formula, space group, system, theory, remark, result, measured
γ-molybdenum monocarbide, P-6m2, "(11-20) surface, film thickness 8.8 Å", DFT (PBE), -, average distance from each atom to its closest neighbor 2.127 Å; height difference between the highest and lowest nuclei in the film 7.100 Å; separation of the closest pair of atoms 2.028 Å, -
tetragonal TiVCN, P4/mmm, "(110) surface, film thickness 8.3 Å", r2SCAN+rVV10, doubtful: it includes the strain energy of another functional's geometry, surface energy σ 1.7 J m-2, -
rhombohedral ordered AlP₀.₅As₀.₅, R3m, "(11-20) surface, film thickness 6.0 Å", HSE03, -, calculated minimum direct band gap 0.813 eV, -
A7 elemental antimony, -, "(10-11) surface, film thickness 10.8 Å", DFT (PBEsol), doubtful, average DOS within approximately ±0.2 eV of the Fermi level 0.145 states/eV per atom, -
monoclinic CoC₂N₂S₂, C2/m, "free-standing 2D crystal, 3L", rVV10, -, E_vac − E_F 5.0 eV, -
NbWAlC, P-6m2, "neutral W vacancy, 32-atom cell, from the pure elements", r2SCAN meta-GGA, -, formation energy 1.1 eV, -
SnZrO4, -, sheet, DFT (PBEsol), -, m_h* (harmonic average over directions) 1.814 m₀, -
PtNiSi2, Pmc21, -, RPBE, -, average DOS within approximately ±0.4 eV of the Fermi level 0.250 states/eV per atom, -
ordered CrBr₁.₅Cl₁.₅, -, free-standing 2D crystal, HSEsol, doubtful, CBM depth below vacuum 4.3 eV, -
monoclinic WMo₂ReS₈, Pm, "free-standing 2D crystal, 1L", PBE+D3(BJ), -, calculated energy gap 0.0 eV, -
trigonal Ga₂AlAs₃, P3m1, "(11-20) surface, film thickness 4.0 Å", DFT (PBEsol), -, IP 5.4 eV, -
zinc-blende InSb, F-43m, -, PET-MAD-S 1.6 (machine-learned potential), -, atomic volume 35 A^3/atom, volume = 33.85 Å³/atom (diffraction)
orthorhombic NbW₂ReS₈, Pmm2, "Mo substitutional on W (site 2 of 2), 1/4 substitution", vdW-DF-C09, doubtful: it includes the strain energy of another functional's geometry, ΔE_sub -0.3 eV, -
monoclinic Ge₂SiN₄, P2₁/m, "(010) surface, film thickness 4.5 Å", DFT (PBEsol), -, surface energy σ 2.5 J m-2, -
AlInGa2As4, Pm, -, PET-MAD-S 1.6 (machine-learned potential), -, atomic volume 24 A^3/atom, -
hexagonal ZrTi₂, P-6m2, "Ta substitutional on Zr, 1/12 substitution", DFT (PBEsol), -, average DOS within approximately ±0.4 eV of the Fermi level 1.199 states/eV per atom, -
orthorhombic TiCu, Amm2, -, DFT (PBE), -, average DOS within approximately ±0.4 eV of the Fermi level 1.022 states/eV per atom, -
tetragonal ordered CsPbBr₂.₅Cl₀.₅, I4/mmm, -, DFT (PBEsol), -, E_f -1.4 eV/atom, -
hexagonal ScTlS₂, P6₃/mmc, "(11-20) surface, film thickness 5.6 Å", DFT-LDA, -, IP 4.7 eV, -
trigonal ordered In₀.₅Al₀.₅N, P3m1, "neutral In monovacancy (site 1 of 3), pure-element reservoirs, 36-atom supercell", PET-OMat-S (machine-learned potential), -, formation energy 5.8 eV, -
monoclinic Ta₃GeSi₅, C2, "(001) surface, film thickness 19.9 Å", r2SCAN meta-GGA, doubtful: it includes the strain energy of another functional's geometry, surface energy σ 2.5 J m-2, -
orthorhombic barium carbonate (BaCO₃), Pnma, -, HSE06@PBE, -, calculated minimum direct band gap 6.384 eV, -
Li3Sb, Fm-3m, "neutral Li vacancy (next to 4 Li and 4 Sb), 32-atom cell, Li-rich", DFT (PBE), -, formation energy 1.0 eV, -
tetragonal ordered Mg₀.₅Zn₀.₅O, P4/mmm, "(110) surface, film thickness 6.4 Å", DFT (PBE), -, CBM depth below vacuum 3.5 eV, -
orthorhombic PdNiSi₂, Pmmn, "(010) surface, film thickness 8.2 Å", r2SCAN meta-GGA, -, average distance from each atom to its closest neighbor 2.343 Å; height difference between the highest and lowest nuclei in the film 6.589 Å; separation of the closest pair of atoms 2.272 Å, -
rhombohedral ordered In₀.₅Al₀.₅Sb, R3m, "(11-20) surface, film thickness 9.0 Å", PW91, -, calculated energy gap 0.8 eV, -
rhombohedral ordered In₀.₅Ga₀.₅S, R3m, "free-standing 2D crystal, 3L", DFT-LDA, doubtful, CBM depth below vacuum 5.4 eV, -
tetragonal ordered Hf₀.₇₅Zr₀.₂₅SiS, I4mm, -, PW91, doubtful: it includes the strain energy of another functional's geometry, E_f -1.1 eV/atom, -
L10 CoNi, -, -, MACE-MPA-0 (machine-learned potential), -, atomic volume 11 A^3/atom, -
monoclinic MoSTe, Cm, -, r2SCAN meta-GGA, doubtful: it includes the strain energy of another functional's geometry, E_f -0.6 eV/atom, -
rhombohedral BiInSe₃, R3m, "free-standing 2D crystal, 2L", HSE06@PBE, -, calculated energy gap 1.2 eV, "BiInSe3 (alloy, R-3m): band gap = 0.85 eV (film, optical)"
alpha-quartz silicon(IV) oxide, P3₂21, "(0001) surface, film thickness 5.5 Å", DFT-LDA, -, CBM depth below vacuum 4.6 eV, SiO2 (amorphous): electron affinity = 0.9 eV (298 K)